- ReO3 (space group Pnma): PBE ΔH_f -1.24 eV per atom; vs lab value: ReO3 (Pm-3m): formation enthalpy -605 kJ/mol (298 K)
- Na2CaO2 (space group Cc): r²SCAN net spin moment 0.00 Bohr magnetons per atom
- RbCrSe (space group P4/nmm): HSE06 calculated E_g (direct) 0.31 eV
- Gd6Mg2Zn (space group P-62m): PBE calculated band gap 0.00 eV
- Li3Mn2O5 (space group C2/m): r2SCAN+U crystallographic density D_x 4.05 g/cm3, E_compound − E_competing phases 31 meV per atom
- Pb2PtO6 (space group Pnnm), spin-unpolarized: r²SCAN ΔH_f -0.82 eV per atom
- KFeIrF7 (space group Imma): r²SCAN crystallographic density D_x 4.63 g/cm3, E_compound − E_competing phases 63 meV per atom, cohesive energy 4.16 eV per atom
- SrTiF6 (space group Fm-3m): PBE0 cell volume per atom 19.7 Å3/atom
- K2CrO3 (space group Cmcm): r²SCAN maximum spin polarization of the current over all directions 0.0 %, maximal altermagnetic spin-splitting energy 0.00 eV, average altermagnetic spin splitting 0.000 eV
- TlAg3Te2 (space group C2/m): r2SCAN+rVV10 net spin moment 0.00 Bohr magnetons per atom
- KN3 (space group Pnnm): PBE0 cell volume per atom 20.2 Å3/atom; vs lab value: KN3 (I4/mcm): volume 16.62 Å³/atom (diffraction)
- CuBeI3 (space group C2221): r2SCAN+rVV10 bulk modulus B 26 GPa
- ZnFeF5 (space group C2/c): r2SCAN+U+rVV10 crystallographic density D_x 4.19 g/cm3, E_compound − E_competing phases 58 meV per atom
- Al4CO4 (space group Cmc21): HSE06 calculated band gap 5.18 eV
- FeVO(PO4) (space group C2/c): a test of r2SCAN+U's magnetic order (no splitting calculated) average altermagnetic spin splitting (HSE06) 0.000 eV
- GdScCu4 (space group Pmma): PBE crystallographic density D_x 7.30 g/cm3, E_compound − E_competing phases 20 meV per atom, cohesive energy 3.89 eV per atom, N(E_F) 0.67 per eV per atom